Simulation summary

| Formula | Space group | System | Functional | Volume per atom [Å³/atom] | experiment |
|---|---|---|---|---|---|
| Au2S | Pn-3m | - | rMS-RPBEl | 25 | volume = 21.09 Å³/atom (diffraction) |
| CoPt₈ | I4/mmm | +0.75% (001) biaxial strain | r²SCAN+rVV10 | 15 | - |
| Cd₃Zn₂S₄Se | R3m | uniaxial strain ∥ [112̄0]: -1% | Stillinger-Weber (force field) | 23 | - |
| KTlCl₄ | I4₁/a | - | r²SCAN+rVV10 | 29 | volume = 30.33 Å³/atom (diffraction) |
| Ca₂AuGa | Fm3̄m | - | WC | 23 | - |
| B₄NP₂As | Cm | - | MACE-MPA-0 (machine-learned potential) | 11 | - |
| antiperovskite Sc₃CSn | - | - | DFT-PBEsol | 18 | - |
| LaNiGe | P4/nmm | - | PET-OMat-S (machine-learned potential) | 21 | - |
| MgCdZnSe2S | P1 | - | DFT-PBEsol | 24 | - |
| Sr2AuP | R-3m | - | DFT-PBEsol | 30 | - |
| Cd₃Hg₂Te₅ | R3m | - | DFT (r2SCAN) | 35 | - |
| CdZn₃S₂Se₂ | P3m1 | - | DFT-PBEsol | 22 | - |
| TaNi2 | Immm | - | DFT (LDA) | 12 | TaNi2 (I4/mmm): volume = 13.11 Å³/atom (diffraction) |
| Zn₃In₂O₆ | R3m | -1.5% (0001) biaxial strain | r²SCAN0 | 12 | - |
| BaRhGe3 | Fmm2 | - | DFT-PBEsol | 21 | - |
| WTa₂Mo₃ | Cmm2 | - | hybrid DFT (HSE06) | 16 | - |